At the MACE-MPA-0 (machine-learned potential) level, tetragonal ordered IrIn₀.₅Ga₀.₅ (P4/mmm) shows an arithmetic mean of the Voigt and Reuss shear moduli of 65.51 GPa, an aggregate Young's modulus Y (VRH) of 177.9 GPa, a C11 of 338.3 GPa, a C12 of 118.9 GPa, a C13 of 177.9 GPa and a C33 of 255.9 GPa.
At the DFT-r2SCAN level, alpha-CuInSe₂ (+1.6% (110) biaxial strain) shows a lowest q = 0 optical phonon frequency ν_opt (minus sign if imaginary) of 59.10 cm-1.
At the DFT-r2SCAN level, orthorhombic SrPdNi (Imma) shows a crystallographic density Dx of 7.591 g/cm³, an avg. NN distance rNN of 2.799 Å, an a-axis length of 5.230 Å, a cell length b of 5.592 Å, a c-axis lattice parameter of 7.562 Å and an average of the 6 shortest interatomic distances from the Pd site of 2.725 Å.
At the rVV10 level, L12 AuAg3 (Pm-3m) shows a mean atomic volume of 18.3 Å3/atom.
According to SOGGA, monoclinic ordered In₀.₇₅Al₀.₂₅As₀.₇₅Sb₀.₂₅ (Pm) (remark: without LO-TO splitting) has a maximum zone-center phonon frequency (no LO-TO splitting) of 328 cm-1.
According to MACE-MPA-0 (machine-learned potential), rhombohedral ordered Mg₀.₅Zn₀.₅S (R3m) has an E_form of -1.10 eV per atom.
At the SevenNet-l3i5 (machine-learned potential) level, orthorhombic ordered In₀.₄Al₀.₄Ga₀.₂Sb₀.₈As₀.₂ (Imm2) shows a bulk elastic modulus of 44 GPa.
At the DFT-r2SCAN level, Fe2CoPtNi2 (P4mm) (-2.4% biaxial strain in the (110) plane) shows a lowest q = 0 optical phonon frequency ν_opt (minus sign if imaginary) of -269.5 cm-1.
At the vdW-DF2 level, Hf3Ti3Fe4Ni2 (I4/mmm) shows a mean atomic volume of 15.2 Å3/atom.
At the SG4 level, WTaAl10 (P312) shows a near-Fermi-level density of states (DOS, window half-width ≈ 0.4 eV) of 0.393 states/eV per atom.
At the DFT-r2SCAN level, monoclinic La₃Tl₃S₃TeSe₂ (Cm) shows an a-axis length of 7.602 Å, a cell length b of 13.17 Å, a c-axis lattice parameter of 8.068 Å, a crystallographic density Dx of 6.117 g/cm³, an avg. NN distance rNN of 3.036 Å and a conventional-cell β of 108.4 °.
At the HISS level, monoclinic ordered Sn₀.₅Ge₀.₅ (Cm) (remark: doubtful) shows a calculated band-gap energy of 0.38 eV.
According to r²SCAN-L, NaGaSe2 (I-42d) has a calculated band-gap energy of 2.17 eV.
According to DFT (LDA), trigonal CaAl₂C₂ (P-3m1) (remark: without LO-TO splitting) has a maximum zone-center phonon frequency (no LO-TO splitting) of 611 cm-1.
According to r²SCAN+SOC, tetragonal BiAlO₃ (P4mm) (under 20 GPa) has a mean atomic volume of 9.9 Å3/atom.
Experiment gives unstrained YSi2 (P6/mmm) a volume of 17.53 Å³/atom (diffraction). According to PET-OMat-S (machine-learned potential), ThSi2-type YSi₂ (+3% (110) biaxial strain) has a mean atomic volume of 20.1 Å3/atom.